Calculated properties

calcium silicofluoride (Fm-3m, #225) by DFT-LDA => volume 14 Å³/atom
Ca-Mg-Bi compound CaMg<sub>2</sub>Bi<sub>2</sub> (P-3m1, #164), external pressure of 4 GPa by PET-OMAD-S (machine-learned potential) => shear modulus (Hill average) 27.06 GPa, Young's modulus (Hill average) 69.16 GPa, elastic constant C11 89.84 GPa, elastic constant C12 37.60 GPa, elastic constant C13 34.94 GPa, elastic constant C33 75.11 GPa
low quartz (silicon(IV) oxide), (0001)-plane biaxial strain: +1.2% by HSE06@PBE => calculated smallest direct gap 7.915 eV; vs experimental value: unstrained SiO2 (P42/mnm): optical gap = 8.75 eV (single crystal, 290 K, optical absorption threshold)
In-Au-Pt-Sn compound InAuPtSn (P3m1, #156) by PET-MAD-S 1.6 (machine-learned potential) => volume 21 Å³/atom